First-principles data

Q: What does HSE06 hybrid DFT give for Mn2Al3Si3O14H3 (space group P21/m)?
A: The spin moment of Mn is 4.29 μB.

Q: What does revPBE give for LiF?
A: The TO phonon at Γ is 234 cm⁻¹.
As measured, LiF (Fm-3m) has a zone-centre TO phonon of 306 cm⁻¹ (295 K, main mode of two-oscillator fit, infrared reflectivity oscillator fit).

Q: What does r2SCANh give for ZrI3 (space group Pmmn)?
A: The calculated band gap is 1.07 eV.

Task: estimate the revTPSS result for Cu2CeSi2 (space group I4/mmm).
Answer: volume 15.8 Å³ per atom
In experiments on it, the volume is 16.59 Å³/atom (198 K, diffraction).

Task: estimate the HISS result for CsCl-type TlBr (space group Pm-3m) (r2SCAN+rVV10 optimized structure).
Answer: calculated band gap 2.68 eV
When it is measured, the band gap is 2.7 eV.

Task: estimate the HSE06+D3 result for NbInO4 (space group P2/c).
Answer: bulk modulus 192 GPa
Measurements on NbInO4 (P2/c) find a bulk modulus of 179 GPa (wolframite).

Task: estimate the rev-vdW-DF2 result for Cr5Ge3 (space group I4/mcm).
Answer: formation energy 0.02 eV per atom

Task: estimate the HSE06 hybrid DFT result for rhombohedral B4C (space group R-3m).
Answer: calculated least direct gap 2.54 eV
In the lab, it shows a band gap of 2.0 eV (icosahedral).

Task: estimate the optB86b-vdW result for BiBa6B3S12 (space group P21/c).
Answer: formation energy -1.53 eV per atom

Q: What does r2SCANh give for CuH (space group P63mc)?
A: The calculated band gap is 1.37 eV.

Q: What does DFT (PBE) give for B1 RbCl?
A: The highest phonon at Γ with LO-TO splitting is 161 cm⁻¹ and the LO phonon at Γ is 161 cm⁻¹.
Experiment gives it a zone-centre LO phonon of 171 cm⁻¹ (at 77 or 295 K).

Task: estimate the B3LYP result for olivine ZnTm2S4.
Answer: volume 24.0 Å³ per atom
As measured, ZnTm2S4 (Pnma) has a volume of 23.21 Å³/atom (diffraction).